When Pd2Ga (Pnma) is measured, the volume is 14.54 Å³/atom (diffraction). According to DFT (r2SCAN), Pd2Ga [Pnma] has a volume per atom of 15 Å^3/atom.
Measurements on Li2B4O7 (I41cd) find a volume of 8.85 Å³/atom (diffraction). According to revPBE, LTB [I41cd, No. 110] has a volume per atom of 10 Å^3/atom.